La-V-Al compound LaV2Al20 [Fd-3m]
functional: r²SCAN
v_L: 7.42 km/s
transverse sound velocity: 4.44 km/s
Debye temperature: 575 K
measured: Debye temperature = 510 K (calorimetric, approximate value, specific heat)

europium [Im-3m]
functional: optB88-vdW
v_L: 2.13 km/s
transverse sound velocity: 1.19 km/s
Debye temperature: 108 K
measured: Eu (phase not stated): Debye temperature = 118 K (low-temperature limit (0 K))

LiTi2O4 spinel
functional: vdW-DF2
v_L: 7.77 km/s
transverse sound velocity: 4.37 km/s
Debye temperature: 644 K
measured: Debye temperature = 700 K (normal spinel, ceramic, 0 K, calorimetric, heat-pulse calorimetry)

LiAlO2 [P41212]
functional: PBE+D3
v_L: 7.93 km/s
transverse sound velocity: 4.37 km/s
Debye temperature: 661 K
measured: LiAlO2 (phase not stated): Debye temperature = 676 K (calorimetric, low-temperature heat capacity)

C40 VSi2 [P6422]
functional: AM05
v_L: 9.18 km/s
transverse sound velocity: 5.75 km/s
Debye temperature: 815 K
measured: longitudinal speed of sound = 8.76 km/s (by ultrasonic measurement), transverse speed of sound = 5.535 km/s (ultrasonic), Debye temperature = 660 K (calorimetric, low-temperature specific heat)

rocksalt europium monoxide
functional: rVV10
v_L: 4.73 km/s
transverse sound velocity: 2.75 km/s
Debye temperature: 357 K
measured: Debye temperature = 353 K

platinum telluride (PtTe) [R-3m]
functional: BLYP
v_L: 2.13 km/s
transverse sound velocity: 1.15 km/s
Debye temperature: 112 K

B1 rubidium fluoride
functional: revTPSS
v_L: 3.37 km/s
transverse sound velocity: 1.92 km/s
Debye temperature: 221 K
measured: longitudinal speed of sound = 3.42 km/s (rock salt, polycrystal), transverse speed of sound = 1.828 km/s (rock salt, 295 K, Hill average of single-crystal constants, ultrasonic pulse), Debye temperature = 224 K (from elastic constants)